First-principles data

Measurements on NiAl (Pm-3m) find a shear modulus of 71.5 GPa (polycrystal, 295 K), a Young's modulus of 195 GPa (single crystal, scanning acoustic microscopy and depth-sensing indentation) and a Poisson's ratio of 0.31 (single crystal, aggregate average of measured single-crystal constants). Calculations on beta-NiAl with MEAM (force field) yield a Hill-averaged shear modulus GH of 72.36 GPa, an E_Hill of 188.5 GPa, an energy per atom referenced to the CuPt-type structure of -315.9 meV atom⁻¹, a VRH Poisson's ratio of 0.302, a longitudinal sound velocity vl (polycrystalline) of 6.537 km s⁻¹ and a transverse wave speed cT in a polycrystalline solid of 3.480 km s⁻¹. In experiments on unstrained CdSe (P63mc), the band gap is 1.7 eV (bulk). Calculations on cadmoselite (CdSe) (ε = +3% along [11-20], all other strain components zero) with HSE06@PBE yield a calculated minimum direct band gap of 1.431 eV.